compound  symmetry  system  method  remark  computed band gap [eV]  experiment
hexagonal Pd5Zn  P-62m, no. 189  -  r2SCAN meta-GGA  -  0.00  -
Ti2PdTe3Se3  R3  -  revTPSS  doubtful: the gap is so narrow that the bands may be crossed or inverted  0.07  -
trigonal VSnS2Se2  P-3m1, no. 164  -  HSE06 hybrid DFT  doubtful  0.37  -
hexagonal CaRh3InGe  P-6m2, no. 187  -  HISS+SOC  -  0.00  -
L12 MnNi3  Pm-3m  +2% uniaxial strain along [001]  HSE06 hybrid DFT  -  0.00  unstrained MnNi3 (ordered fcc, Pm-3m): band gap = 0 eV (metallic, no gap)
Zn2Sc6O  Fm-3m  -  HSE06 hybrid DFT  -  0.00  -
trigonal Zr3S2Se4  P-3m1, no. 164  biaxially strained by +2% in the (0001) plane  HISS  -  1.54  -
orthorhombic InGa4As2Sb3  Imm2, no. 44  biaxially strained by +1% in the (001) plane  DFT-LDA  -  0.00  -
monoclinic W2Ta2C3  C2/m, no. 12  -  r2SCAN-L  -  0.00  -
cubic YZrF6  Fm-3m, no. 225  fixed ScZrF6 cell  HSE06 hybrid DFT  -  0.00  -
orthorhombic BaSrPd2Si2Ge4  Amm2, no. 38  -  HSE12+SOC  -  0.00  -
defect chalcopyrite CdGa2S4  I-4  -  LAK  -  3.24  band gap = 3.44 eV (298 K, direct; nature of gap disputed, absorption)
orthorhombic RuAgO3  Pmmm, no. 47  -  PBEsol+DMFT  -  0.00  -
tetragonal Ti3Mn2Pd  P4/mmm, no. 123  -  HSE06 hybrid DFT  -  0.00  -
rhombohedral Mo2SSe2Te  R3m, no. 160  -  HSE06+D3(BJ)  -  0.83  -
monoclinic AgAu2Al  Cm, no. 8  fixed MgAu2Al cell  HISS+SOC  -  0.00  -
hexagonal tungsten telluride  P-6m2, no. 187  -  HSE06 hybrid DFT  -  1.43  WTe2 (Pmn21): band gap = 0.07 eV (nanostructure, 1 layer, micro-focus laser ARPES at 30-40 K)
tetragonal La3CuN3  P4/mmm, no. 123  -  HSE06 hybrid DFT  -  0.00  -
AtCl3  Cmc21  +5.4% shear strain between [100] and [001]  DFT-LDA  -  1.06  -
BaMgTe2  P4/mmm  -  CAM-B3LYP  -  2.63  -
trigonal Ag2HfCl6  P-31m, no. 162  -  DFT-LDA  -  2.19  -
ZrNiCuAl  F-43m  +1.5% biaxial strain in the (001) plane  r2SCAN meta-GGA  -  0.00  -
tetragonal ScCuCo2C  P4/mmm, no. 123  -  DFT (PBEsol)  -  0.00  -
orthorhombic barium thioaluminate  Cccm, no. 66  -  MS0  -  4.40  BaAl2S4 (cubic, Pa-3): band gap = 4.1 eV